{"formula": "Rb4CuAu3O8", "sg": "Cm", "case": "at 0.5 GPa", "xc": "PBEsol", "remark": "doubtful", "directionally averaged hole effective mass (harmonic mean) [m_e]": 2.124}
{"formula": "orthorhombic Cd2Li2TlRbTe4", "sg": "No. 21", "xc": "PBEsol", "volume [Å³/atom]": 29.8}
{"formula": "monoclinic CdAgCuSiSe2Te2", "sg": "No. 5", "xc": "HSE06", "average Cd-site bond length (4 nearest neighbors) [Å]": 2.791}
{"formula": "Fe3B", "sg": "Pnma", "case": "+1.5% uniaxial strain along [001], other dimensions held", "xc": "PBEsol", "net magnetization [μ_B/atom]": 1.28}
{"formula": "hexagonal InNi4Cu", "sg": "No. 187", "xc": "PBEsol+DMFT", "largest screened d-shell local moment in the paramagnetic phase [Bohr magnetons]": 0.219, "maximum instantaneous local moment of a d shell [Bohr magnetons]": 1.009, "ratio of the quasiparticle effective mass to the band mass": 1.767}
{"formula": "monoclinic Sn3In3Au4", "sg": "No. 13", "xc": "PET-OMat-S (machine-learned potential)", "incompressibility [GPa]": 54}
{"formula": "orthorhombic Fr2As3", "sg": "No. 69", "xc": "HSE06", "calculated VBM–CBM gap [eV]": 0.90}
{"formula": "monoclinic Mo2VO8", "sg": "No. 12", "case": "lattice fixed to that of TaMo2O8", "xc": "PBEsol", "calculated VBM–CBM gap [eV]": 0.00}
{"formula": "trigonal Ni2RhRu7", "sg": "No. 156", "xc": "HSE06", "formation energy [eV/atom]": 0.13}
{"formula": "PdGeO3", "sg": "C2/m", "xc": "r2SCAN+rVV10", "density [g/cc]": 6.262, "⟨dNN⟩ [Å]": 1.830, "lattice parameter along the a axis [Å]": 12.34, "b lattice parameter [Å]": 3.051, "c lattice constant [Å]": 6.554, "conventional unit cell angle β [deg]": 102.5}
{"formula": "trigonal Pt2NbSSe5", "sg": "No. 156", "case": "at p = 3 GPa", "xc": "r2SCAN+D3(BJ)", "(V − V0)/V0 [%]": -6.913}
{"formula": "tetragonal Ga2AgPSe2", "sg": "No. 119", "xc": "PBEsol", "median photon energy hν for optical transitions [eV]": 4.026}
{"formula": "orthorhombic Ce2O2Cl5", "sg": "No. 65", "xc": "r2SCAN", "density of states N(E) averaged over approximately EF ± 0.2 eV [states/eV per atom]": 0.797}
{"formula": "rhombohedral ZnPt4Zr2Mg", "sg": "No. 166", "case": "50% unlike-species pairs, R-3m ordering", "xc": "r2SCAN+SOC", "density of states N(E) averaged over approximately EF ± 0.4 eV [states/eV per atom]": 0.448}
{"formula": "Al4SiC4", "sg": "P63mc", "case": "at 3 GPa", "xc": "r2SCAN", "me* [m_e]": 0.33}
{"formula": "orthorhombic HfSc3N4", "sg": "No. 65", "xc": "LDA", "density of states N(E) averaged over approximately EF ± 0.2 eV [states/eV per atom]": 0.145}
{"formula": "tetragonal PdSr3La", "sg": "No. 107", "xc": "r2SCAN", "volume [Å³/atom]": 44.4}
{"formula": "monoclinic C14H18Ag2Cl4As2", "sg": "No. 12", "xc": "r2SCAN+D3(BJ)", "density of states N(E) averaged over approximately EF ± 0.4 eV [states/eV per atom]": 0.078}
{"formula": "BaPt3Cu2", "sg": "P6/mmm", "xc": "HSE06", "remark": "without LO-TO splitting", "highest Γ-point phonon frequency [cm⁻¹]": 238}
{"formula": "orthorhombic WVAs2", "sg": "No. 26", "xc": "MACE-MPA-0 (machine-learned potential)", "remark": "without LO-TO splitting", "highest Γ-point phonon frequency [cm⁻¹]": 250}
{"formula": "trigonal Mg3N2", "sg": "No. 164", "case": "biaxially strained by +3% in the (11-20) plane", "xc": "TM", "calculated smallest direct gap [eV]": 1.497, "lab value": "unstrained Mg3N2 (anti-bixbyite, Ia-3): band gap = 2.8 eV"}
{"formula": "TiN2", "sg": "Pnnm", "xc": "LDA", "calculated VBM–CBM gap [eV]": 0.00}
{"formula": "MoO3", "sg": "Cmcm", "case": "+1.6% biaxial strain in the (100) plane", "xc": "r2SCAN+rVV10", "volume [Å³/atom]": 12.6, "lab value": "unstrained MoO3 (Pnma): volume = 12.68 Å³/atom (diffraction)"}
{"formula": "rhombohedral VCu3SSe3", "sg": "No. 160", "xc": "HSE06", "density [g/cc]": 4.803, "⟨dNN⟩ [Å]": 2.274, "lattice parameter along the a axis [Å]": 7.853, "c lattice constant [Å]": 9.916, "average Cu-site bond length (4 nearest neighbors) [Å]": 2.387}
{"formula": "TaFeGa5", "sg": "P4/mmm", "case": "-2.25% biaxial strain in the (001) plane, other dimensions held", "xc": "optPBE-vdW", "remark": "doubtful: the k-mesh, or the interpolation on it, may be too coarse", "density of states N(E) averaged over approximately EF ± 0.2 eV [states/eV per atom]": 0.455}
{"formula": "triclinic Cu2HPTe4", "sg": "No. 1", "xc": "PBEsol+D3(BJ)", "remark": "doubtful: it includes the strain energy of another functional's geometry", "formation energy [eV/atom]": 0.15}
{"formula": "monoclinic C2H9N4Te4P", "sg": "No. 9", "case": "at p = 2.5 GPa", "xc": "r2SCAN+D3(BJ)", "remark": "without LO-TO splitting", "highest Γ-point phonon frequency [cm⁻¹]": 3536}
{"formula": "cubic SnCuRuSc", "sg": "No. 216", "case": "lattice fixed to that of ScCoCuSn", "xc": "HSE12s", "calculated VBM–CBM gap [eV]": 0.00}
{"formula": "orthorhombic Ge5S3Te2", "sg": "No. 71", "xc": "r2SCAN", "volume [Å³/atom]": 22.5}
{"formula": "monoclinic HgPbSrO2Cl2", "sg": "No. 8", "xc": "rSCAN", "remark": "doubtful: it includes the strain energy of another functional's geometry", "formation energy [eV/atom]": -1.75}
{"formula": "orthorhombic MoNb2O8", "sg": "No. 35", "case": "-2.4% [010] uniaxial strain", "xc": "WC", "volume [Å³/atom]": 13.8}
{"formula": "trigonal AlGaScN3", "sg": "No. 156", "case": "+1.8% shear deformation between [0001] and [11-20]", "xc": "PBEsol", "⟨dNN⟩ [Å]": 2.091, "shortest center-to-vertex distance in the Sc coordination polyhedron [Å]": 2.170, "longest Sc–X distance (X = first-shell neighbor) [Å]": 2.196}